How well do first-principles methods describe Tutton salt K2Cu(SeO4)2·6H2O?

### Volume
| source | value | notes |
|---|---|---|
| expt. | 11.17 Å³/atom | diffraction |
| r²SCAN+U+rVV10 | 10.7 Å³/atom | calculated |
| r²SCAN | 11.08 Å³/atom | calculated |